First-principles data

crystal & space group & case & lab value & functional & remark & top optical phonon [cm⁻¹] \\
\hline
tetragonal Al$_{2}$BP$_{3}$ & I-4m2 & -0.5% uniaxial strain along [100] & - & GGA-PBEsol & without LO-TO splitting & 642 \\
rock-salt CaSe & - & at 2 GPa & CaSe (Fm-3m) at ambient pressure: highest zone-centre phonon 168 cm⁻¹ (single crystal, infrared reflection) & PET-OMAD-S (machine-learned potential) & without LO-TO splitting & 195 \\
B2 AlIr & - & -1.5% biaxial strain in the (001) plane & - & PET-OMat-S (machine-learned potential) & without LO-TO splitting & 289 \\
B20 AlPt & P2$_{1}$3 & - & - & GGA-PBEsol & without LO-TO splitting & 346 \\
CsCl-type AgMg & - & - & - & LDA & without LO-TO splitting & 226 \\
LiRuGa2 & Fm-3m & - & - & PET-OMAD-S (machine-learned potential) & without LO-TO splitting & 396 \\
B1 LaTe & - & - & - & PET-OMAD-S (machine-learned potential) & without LO-TO splitting & 145 \\
AlB2-type YB2 & P6/mmm & +2% uniaxial strain along [11-20] & - & GGA-PBEsol & without LO-TO splitting & 636 \\
rhombohedral ordered Sc$_{0.5}$Al$_{0.5}$N & R-3m & +1.6% biaxial strain in the (0001) plane & - & GGA-PBEsol & without LO-TO splitting & 660 \\
hexagonal Lu & P6$_{3}$/mmc & +2% biaxial strain in the (0001) plane & - & GGA-PBEsol & without LO-TO splitting & 129 \\
CsCl-type SbIn & Pm-3m & - & SbIn (F-43m): highest zone-centre phonon 184.8 cm⁻¹ & GGA-PBEsol & without LO-TO splitting & 86 \\
hcp Mg & P6$_{3}$/mmc & +1.5% biaxial strain in the (0001) plane & unstrained Mg (hcp, P63/mmc): highest zone-centre phonon 7.23 THz (290 K, Γ3+ mode, from force-constant fit to measured phonon data) & EAM (force field) & without LO-TO splitting & 254 \\
tetragonal BeCd$_{2}$SeTe$_{2}$ & I-4m2 & - & - & PET-OMat-S (machine-learned potential) & without LO-TO splitting & 436 \\
B3 ZnO & - & - & ZnO (P63mc): highest zone-centre phonon 552 cm⁻¹ (the silent B1 mode, at 10 K, by inelastic neutron scattering, on a single crystal) & GGA-PBE & without LO-TO splitting & 363 \\
rock-salt TiC & Fm-3m & - & - & GGA-PBEsol & without LO-TO splitting & 540 \\
tetragonal Ti$_{2}$CuRh & P4/mmm & - & - & PET-OMat-S (machine-learned potential) & without LO-TO splitting & 276 \\
tetragonal B$_{2}$AsSb & P-4m2 & +3.6% biaxial strain in the (001) plane, other dimensions held & - & PET-MAD-S 1.6 (machine-learned potential) & without LO-TO splitting & 636 \\
tetragonal NbTi$_{3}$N$_{4}$ & P4/mmm & - & - & GFN1-xTB (tight binding) & without LO-TO splitting & 460 \\
half-Heusler ScNiSb & F-43m & - & - & PET-OMAD-S (machine-learned potential) & without LO-TO splitting & 245 \\
rock-salt YS & Fm-3m & at 0.5 GPa & - & GGA-PBEsol & without LO-TO splitting & 303 \\
defect chalcopyrite Al$_{2}$HgTe$_{4}$ & - & - & - & PET-OMAD-S (machine-learned potential) & without LO-TO splitting & 330 \\
rhombohedral ordered Ga$_{0.5}$Al$_{0.5}$Sb & R-3m & - & - & PET-OMAD-S (machine-learned potential) & without LO-TO splitting & 208 \\
iron pyrite (FeS$_{2}$) & - & - & highest zone-centre phonon 430 cm⁻¹ (pyrite, cubic, single crystal, 300 K, micro-Raman) & GGA-PBEsol & without LO-TO splitting & 441 \\
tetragonal rutile SnO$_{2}$ & - & +1% uniaxial strain along [001] & unstrained SnO2 (rutile, P42/mnm): highest zone-centre phonon 776 cm⁻¹ (B2g Raman) & rigid-ion Morse (force field) & without LO-TO splitting & 855 \\